Calculated properties

With DFT (LDA), we obtain for HgZnSn2Bi4 (I-4) a formation enthalpy of 0.12 eV atom⁻¹. Calculations on Y2In (P63/mmc) (+2.4% uniaxial strain parallel to [1-100]) with PET-OMat-S (machine-learned potential) yield a volume of 28.6 Å³/atom. As measured, unstrained Y2In (P63/mmc) has a volume of 28.26 Å³/atom (diffraction). Calculations on Ti3GeO8 (P-4m2) with DFT (PBEsol) yield a formation enthalpy of -2.76 eV atom⁻¹. With evGW0@r2SCAN, we obtain for Sc3Al2N5 (R-3m) (biaxially strained by +1% in the (0001) plane) a theoretical band gap Eg of 1.76 eV. Calculations on Ca4AuZn (P4/mmm) with DFT (PBEsol) yield a volume of 28.6 Å³/atom. Calculations on InGa3As4 (Amm2) with DFT (PBEsol) yield a volume of 24.0 Å³/atom. Calculations on ZnPt2In (Pmm2) with SevenNet-0 (machine-learned potential) yield a formation enthalpy of -0.45 eV atom⁻¹. Calculations on Zr6C2N (P-31m) with MACE-MPA-0 (machine-learned potential) yield a lowest ω_opt(Γ) (< 0 if imaginary) of 129.0 cm-1.